Measurements on unstrained SrTe (Fm-3m) find a smallest direct gap of 3.6 eV (optical spectroscopy). We ran HSE06@PBE on rock-salt SrTe (Fm-3m) ((001) biaxial strain, ε = -0.8%) and found that its calculated minimum direct band gap is 3.186 eV.

We ran PET-MAD-S 1.6 (machine-learned potential) on PbZnSe<sub>2</sub> (P-4m2) (remark: doubtful: the cell is unstable against strain in DFT) and found that its c<sub>11</sub> is 56.43 GPa, its c<sub>12</sub> is 25.23 GPa, its c<sub>13</sub> is 38.49 GPa, its c<sub>33</sub> is 71.37 GPa and its c<sub>44</sub> is -48.47 GPa.